First-principles data

* ordered Mo$_{0.25}$W$_{0.75}$Te$_{2}$, isolated sheet: PBEsol effective mass of electrons 0.45 m_0
* TaMo$_{2}$ in Fmmm: PBE volume per atom 16.5 Å³ per atom
* 2H-tungsten diselenide in P6$_{3}$/mmc: GFN1-xTB (tight binding) volume per atom 18.9 Å³ per atom; vs experiment: volume 20.26 Å³/atom (diffraction)
* fluorite-type PtGa$_{2}$: WC volume per atom 17.4 Å³ per atom; vs experiment: volume 17.21 Å³/atom (diffraction)
* Ti$_{2}$TaVSi$_{4}$ in Pmm2, +0.5% biaxial strain in the (001) plane: PBE calculated energy band gap 0.00 eV
* FePdNi$_{6}$ in P4/mmm: PBEsol unit-cell parameter a 3.542 Å, cell length c 7.047 Å, crystal density 9.664 g/cm3, mean distance to the closest neighbouring atom 2.460 Å, shortest Ni nearest-neighbour distance 2.445 Å, d$_{max}$ from Ni to its first coordination shell 2.552 Å
* WMoCo6 in P4/mmm: EAM (force field) (remark: without LO-TO splitting) highest Γ-point phonon frequency 299 cm-1
* CuAl7 in C2/m, -3.6% biaxial strain in the (001) plane, other dimensions held: PET-OMat-S (machine-learned potential) strain energy 25.57 meV atom⁻¹, mean in-plane stress σ$_{∥}$ (positive = tensile) -8.084 GPa